MgCd3Zn4O8 [P3m1]; DFT-PBEsol; cell volume per atom 13.4 Å3/atom
FeCo2B [Pnma]; DFT-PBEsol; computed energy gap 0.00 eV
TiO2 [Fm-3m], on the lattice of HfO2; DFT (r2SCAN); hole conductivity effective mass (directional harmonic mean) 0.574 m_e [measured: unstrained TiO2 (anatase, I41/amd): hole mass = 0.8 m_e]
TlInS3 [R3m]; DFT (LDA); minimum optical phonon frequency ω_min at the Γ point (imaginary modes negative) -62.23 cm^-1
CoAg [P-6m2]; LAK; computed energy gap 0.00 eV
SnGeSeTe, sheet, -1.6% uniaxial strain along a shortest lattice vector; rSCAN; computed smallest direct gap 0.963 eV
Ag3VO4 [P-1], +2% biaxial strain in the (001) plane; DFT-PBEsol (remark: doubtful: it relaxed to a cell whose proportions differ from the given one's by over 8%); cell volume per atom 14.3 Å3/atom [measured: unstrained Ag3VO4 (C2/c): volume = 14.55 Å³/atom (153 K, diffraction)]
GdCuW2O8 [P-1]; PBE+U; largest on-site spin moment 6.840 μB
GeSi5C6 [P3m1], at 2 GPa; HSE06@PBE; computed energy gap 2.68 eV
LiAu2N [P4/mmm]; DFT (LDA); cell volume per atom 16.8 Å3/atom
ScRh6C2S2 [Pm], on the lattice of ScRh6C2Se2; rSCAN; computed energy gap 0.00 eV
KNbSe3 [R3m]; revPBE; ΔE_f -0.76 eV per atom